C4H8Cl3MoO2 (P-1): theory against experiment

Volume
- calculated, r²SCAN+rVV10: 11.73 Å³/atom
- measured: 12.09 Å³/atom (100 K, diffraction)